formula & symmetry & case & theory & remark & result & experiment \\
\hline
ordered Hf0.75Ti0.25S2 & R-3m & - & TASK & - & electron effective mass 0.66 electron masses & - \\
YPd2Ge2 & I4/mmm & - & DFT-PBEsol & - & density of states within about 0.2 eV of the Fermi level 0.527 states/eV per atom & - \\
K5AuBi2 & R-3m & - & DFT-HSE06 & - & formation energy -0.46 eV per atom & - \\
Ti2NiF9 & P-3m1 & - & DFT-PBEsol & - & formation energy -2.96 eV per atom & - \\
Ru12AlSi3 & P4/mmm & - & HSE12 & - & density of states within about 0.4 eV of the Fermi level 0.907 states/eV per atom & - \\
Ni2Co3In3 & P-62m & - & PET-OMat-S (machine-learned potential) & without LO-TO splitting & highest zone-center phonon 242 cm⁻¹ & - \\
Pt9AuSn2 & P4/mmm & - & PET-OMat-S (machine-learned potential) & without LO-TO splitting & highest zone-center phonon 168 cm⁻¹ & - \\
FePt5 & C2/m & +2% isotropic strain within the (100) plane & DFT-PBEsol & - & magnetic moment 0.75 μB per atom & - \\
CrAu2Ni & I-4m2 & - & OFR2 & - & magnetic moment 0.00 μB per atom & - \\
Ba3SSe2 & P-3m1 & +2% isotropic strain within the (11-20) plane & DFT-HSE06 & - & calculated band gap 2.86 eV & - \\
YTaO4 & P-4m2 & at 7.5 GPa & DFT-PBEsol & without LO-TO splitting & highest zone-center phonon 695 cm⁻¹ & YTaO4 (C2/c) at ambient pressure: highest zone-centre phonon = 825 cm⁻¹ (powder, Raman at room temperature) \\
Mn2Fe2PtNi3 & I4mm & - & DFT (LDA) & - & magnetic moment 1.14 μB per atom & - \\
C5H4N2O3S2 & P-1 & -1.2% isotropic strain within the (001) plane & HSE06+D3(BJ) & - & calculated band gap 3.05 eV & - \\
Ta7In & Cmmm & at 6 GPa & DFT-r2SCAN & - & longest distance from In to its first shell of neighbours 3.367 Å; change in volume -3.038 % & - \\
Fe5Pt4Ni & Pmmm & - & DFT-HSE06 & - & magnetic moment 1.85 μB per atom & - \\
ZnSiO3 & Amm2 & - & evGW@r²SCAN & - & calculated smallest direct gap 6.668 eV & - \\
FeIr3Ga2 & P4/mmm & +2% isotropic strain within the (110) plane & HLE17 & - & calculated band gap 0.00 eV & - \\
ordered Cd0.375Hg0.625O & P1 & - & rev-vdW-DF2 & - & volume 15.0 Å³ per atom & - \\
TaWMo2C4 & P3m1 & - & DFT-r2SCAN & - & lattice constant a 2.945 Å; lattice constant c 11.37 Å; density 11.76 g/cm³; mean distance to the nearest neighbour 2.199 Å; shortest distance from C to its first shell of neighbours 2.178 Å; longest distance from C to its first shell of neighbours 2.268 Å & - \\
Sr2ZrHfO6 & C2/m & - & DSH & - & calculated band gap 6.68 eV & - \\
ilmenite NiTiO3 & R-3 & - & DFT-r2SCAN & - & electron effective mass 2.25 electron masses & - \\
AgTmSe2 & R-3m & - & SevenNet-l3i5 (machine-learned potential) & doubtful: it relaxed to a cell whose proportions differ from the given one's by over 8% & elastic constant C44 7.47 GPa; Poisson's ratio (Hill average) 0.380; longitudinal speed of sound in a polycrystal 3.201 km/s; transverse speed of sound in a polycrystal 1.408 km/s; elastic Debye temperature 164.1 K & - \\
NbSn2S6 & R-3 & - & HSE06+D3(BJ) & - & formation energy -0.73 eV per atom & - \\
W2ZnC & R-3m & - & SevenNet-0 (machine-learned potential) & doubtful: it relaxed to a cell whose proportions differ from the given one's by over 8% & lowest optical phonon at the zone centre (negative if imaginary) 74.73 cm⁻¹ & - \\
C6H2Cl2O4 & P2_1/c & -2% isotropic strain within the (001) plane & HSE06+D3 & - & longest distance from C to its first shell of neighbours 1.502 Å; strain normal to the (001) plane 2.672 % & - \\
Ag2Zn5Al & Pbam & +3% isotropic strain within the (010) plane & vdW-DF2 & - & density of states within about 0.4 eV of the Fermi level 0.289 states/eV per atom & - \\
Ca2PdAu3Al2 & P3m1 & - & LAK & doubtful: it includes the strain energy of another functional's geometry & formation energy -0.64 eV per atom & - \\
UNi5 & F-43m & (111) plane strained biaxially by +4.5%, remaining dimensions unchanged & PET-OMat-S (machine-learned potential) & without LO-TO splitting & highest zone-center phonon 336 cm⁻¹ & - \\
Hf2C & Pnma & - & SevenNet-l3i5 (machine-learned potential) & - & formation energy -0.72 eV per atom & - \\
MnFe5Pd2 & Pmmm & - & PBEsol+DMFT & - & largest lasting moment of a d shell in the paramagnet 3.746 μB; largest instantaneous moment of a d shell 3.865 μB & - \\
HfSi4C5 & R3m & - & LAK & - & electron effective mass 0.51 electron masses & - \\
Ta2Se5 & Pmmn & - & r²SCAN+rVV10 & - & formation energy -0.53 eV per atom & - \\